Simulation summary

Within HSE06 hybrid DFT, CrInCs<sub>2</sub>Br<sub>6</sub> (Fm-3m, #225) (remark: not the ground state) is found to have a total magnetic moment per atom of 0.30 Bohr magnetons per atom. Within DFT (PBEsol), AlCuFe (P4/nmm, #129) (spins up-up-down-down) is found to have a total magnetic moment per atom of 0.00 Bohr magnetons per atom. Within LDA (VWN), Cu<sub>5</sub>Co<sub>4</sub> (I4/mmm, #139) is found to have a total magnetic moment per atom of 0.68 Bohr magnetons per atom. Within DFT (PBEsol), CuFe<sub>2</sub>Cr (I4/mmm, #139) (remark: doubtful) is found to have a total magnetic moment per atom of 0.57 Bohr magnetons per atom. Hg<sub>2</sub>U (P6/mmm, #191) was studied in HSE06 hybrid DFT, where its total magnetic moment per atom equals 1.11 Bohr magnetons per atom. Pb<sub>2</sub>Mn (I4/mcm, #140) (on the lattice of MnSn2) was studied in HSE06 hybrid DFT, where its total magnetic moment per atom equals 1.10 Bohr magnetons per atom. VW<sub>3</sub>Se<sub>8</sub> (P-6m2, #187) was studied in DFT-LDA, where its total magnetic moment per atom equals 0.06 Bohr magnetons per atom. monoclinic Sr2ZrIrO6 (C2/m, no. 12) (pressure: 4 GPa) was studied in HSE06 hybrid DFT, where its total magnetic moment per atom equals 0.10 Bohr magnetons per atom. Co<sub>8</sub>Ta (I4/mmm, #139) (spins ferromagnetic) was studied in HSE06 hybrid DFT, where its total magnetic moment per atom equals 1.43 Bohr magnetons per atom. Within HSE06 hybrid DFT, ordered MnIr<sub>2</sub>Ga<sub>0.5</sub>Al<sub>0.5</sub> (P4/mmm, #123) is found to have a total magnetic moment per atom of 1.08 Bohr magnetons per atom. Within GAM, NiCo<sub>2</sub>RuGe<sub>2</sub> (P3m1, #156) is found to have a total magnetic moment per atom of 0.36 Bohr magnetons per atom. In experiments on unstrained Pt3Cr (Cu3Au type, Pm-3m), the saturation moment per atom is 0.545 μB (0 K, ordered state). Pt<sub>3</sub>Cr (I4/mmm, #139) (on the lattice of CrAu3) was studied in r2SCAN meta-GGA, where its total magnetic moment per atom equals 0.80 Bohr magnetons per atom. Within r2SCAN meta-GGA, CrCa<sub>6</sub>SO<sub>7</sub> (F-43m, #216) is found to have a total magnetic moment per atom of 0.13 Bohr magnetons per atom. Al<sub>5</sub>Pt<sub>2</sub>Co<sub>2</sub>Rh (P4/mmm, #123) was studied in r2SCAN meta-GGA, where its total magnetic moment per atom equals 0.14 Bohr magnetons per atom. NiFe<sub>2</sub>Nb<sub>3</sub> (I4/mmm, #139) was studied in DFT (PBEsol), where its total magnetic moment per atom equals 0.28 Bohr magnetons per atom. Cu<sub>3</sub>BaO<sub>4</sub> (Cmmm, #65) was studied in DFT (PBEsol) (remark: doubtful), where its total magnetic moment per atom equals 0.06 Bohr magnetons per atom. Within HSE06 hybrid DFT, MgEuSb (I4/mmm, #139) is found to have a total magnetic moment per atom of 2.36 Bohr magnetons per atom. ZrCrSi4C6 (Pmm2) was studied in DFT (PBEsol), where its total magnetic moment per atom equals 0.05 Bohr magnetons per atom. Within optB86b-vdW+U, Nb<sub>2</sub>CoO<sub>6</sub> (P4<sub>2</sub>/mnm, #136) is found to have a total magnetic moment per atom of 0.33 Bohr magnetons per atom. Within HSE12s, AlCuZr (Imma, #74) is found to have a total magnetic moment per atom of 0.39 Bohr magnetons per atom. Within LAK, PtCo<sub>2</sub>Nb (Fm-3m, #225) is found to have a total magnetic moment per atom of 0.94 Bohr magnetons per atom. Within r2SCAN meta-GGA, HfCr<sub>4</sub>Se<sub>8</sub> (P-3m1, #164) is found to have a total magnetic moment per atom of 0.90 Bohr magnetons per atom. Within HSE06 hybrid DFT, TiCr<sub>2</sub>MnSe<sub>6</sub> (R3, #146) is found to have a total magnetic moment per atom of 0.10 Bohr magnetons per atom. Al<sub>3</sub>Fe<sub>4</sub>Mn (P4/mmm, #123) (+1% uniaxial strain along [001]) was studied in DFT-LDA (remark: doubtful), where its total magnetic moment per atom equals 0.09 Bohr magnetons per atom. Within vdW-DF2, Pt<sub>3</sub>Co<sub>7</sub>Fe<sub>2</sub> (Cm, #8) (-3% biaxial strain in the (001) plane) is found to have a total magnetic moment per atom of 1.47 Bohr magnetons per atom. Within DFT (PBEsol), VZnCd2Sn3 (C2/m) (remark: not the ground state) is found to have a total magnetic moment per atom of 0.21 Bohr magnetons per atom. Zn<sub>2</sub>Cr<sub>4</sub>CAs (P-3m1, #164) was studied in r2SCAN meta-GGA (remark: doubtful), where its total magnetic moment per atom equals 0.61 Bohr magnetons per atom. Within SCAN, CrCoF<sub>6</sub> (R-3, #148) is found to have a total magnetic moment per atom of 0.12 Bohr magnetons per atom. Co<sub>4</sub>Ag (I4/m, #87) was studied in DFT (PBEsol), where its total magnetic moment per atom equals 1.31 Bohr magnetons per atom. Co2NiCu3Sn2 (Pm) was studied in SOGGA11, where its total magnetic moment per atom equals 0.19 Bohr magnetons per atom. NiGaO3 (P63/mmc) was studied in r2SCAN meta-GGA, where its total magnetic moment per atom equals 0.20 Bohr magnetons per atom. Measurements on unstrained AuUSb2 (P4/nmm) find a saturation moment per atom of 0.2 μB (1.9 K, spontaneous magnetization). AuUSb<sub>2</sub> (P4/nmm, #129) (+1% biaxial strain in the (001) plane) was studied in r²SCAN+SOC, where its total magnetic moment per atom equals 0.02 Bohr magnetons per atom.